First-principles data

Mo2NbTa3C6 in P3m1 | HISS | volume: 10.6 Å^3/atom
Sr2PtSe in R-3m | PBEsol | volume: 28.7 Å^3/atom
Ru4MoY3 in P4/mmm | PBEsol | volume: 17.7 Å^3/atom
Ti3WSi4 in Pmm2 | r²SCAN | volume: 14.7 Å^3/atom
Ni3Sn-type InSc3 | r2SCAN+rVV10 | volume: 23.0 Å^3/atom; vs expt.: volume = 23.13 Å³/atom (diffraction)
TiZrHfS6 in Cm | rVV10 | volume: 21.9 Å^3/atom
Sc3In2N5 in C2/m | PBEsol | volume: 11.7 Å^3/atom
CdSbS2Br in C2/m | r2SCAN+rVV10+SOC | volume: 24.5 Å^3/atom; vs expt.: volume = 24.56 Å³/atom (293 K, diffraction)